Calculated properties

## TaVMo2O11 (R3m)
HSE06 hybrid DFT results
calculated minimum direct energy gap: 2.485 eV

## ordered LiTa0.5Nb0.5O3 (R-3), -1.2% uniaxial strain along [0001]
DFT (PBEsol) results
average transverse strain: 0.390 %

## ordered Mg0.5Zn0.5Cl2 (C2/m)
MACE-MPA-0+D3(BJ) (machine-learned potential) results
V/N: 21.5 Å³/atom

## Ta2NbV3N6 (P-6)
MACE-MPA-0 (machine-learned potential) results
V/N: 10.5 Å³/atom

## NaLiTa2Se6 (R32)
r2SCAN meta-GGA results
calculated electronic band gap: 0.00 eV

## TaPt2Se4Te2 (C2/m), on the lattice of VPt2Se4Te2
DFT (PBEsol) results
average distance from each atom to its closest neighbor: 2.578 Å
avg. NN distance at the Ta site (6 neighbors): 2.621 Å

## karelianite (V2O3)
vdW-DF-cx results
D(E) averaged from about 0.2 eV below to about 0.2 eV above EF: 0.955 states/eV per atom
maximum atom-resolved spin moment: 1.205 μ_B
observed: ordered moment = 1.2 μB (for V)

## BaSrHfSnO6 (Pmmm)
SevenNet-0 (machine-learned potential) results
remark: without LO-TO splitting
highest Γ-point phonon frequency: 741 1/cm

## W4MoN5 (Cm), +1% uniaxial strain along [100]
DFT (PBE) results
D(E) averaged from about 0.2 eV below to about 0.2 eV above EF: 0.548 states/eV per atom
total energy per atom referenced to zero strain: 1.194 meV atom⁻¹
uniaxial normal stress (compression negative): 3.798 GPa

## TiSO5 (Pnma), +1.6% biaxial strain in the (001) plane
DFT (PBEsol) results
total energy per atom referenced to zero strain: 3.527 meV atom⁻¹
mean in-plane stress σ∥ (positive = tensile): 2.838 GPa

## LaH2F (P4/mmm)
DFT (PBEsol) results
V/N: 24.4 Å³/atom

## TiHfCN (P4/mmm), +1% biaxial strain in the (001) plane
r2SCAN meta-GGA results
V/N: 11.2 Å³/atom

## InVO4 (P-421m)
SevenNet-0 (machine-learned potential) results
V/N: 11.9 Å³/atom
observed: InVO4 (Cmcm): volume = 13.53 Å³/atom (diffraction)

## Li2GeTeO6 (R3), -1.5% biaxial strain in the (11-20) plane
HSE06@PBE results
calculated minimum direct energy gap: 3.463 eV
observed: unstrained Li2GeTeO6 (R3): band gap = 4.65 eV (powder, diffuse reflectance)

## I2O5 (P21/c)
r2SCAN meta-GGA results
remark: doubtful
directionally averaged hole effective mass (harmonic mean): 2.321 mₑ

## ordered Ge0.25Si0.75 (P21/m), at 1.5 GPa
HSE03 results
calculated electronic band gap: 0.69 eV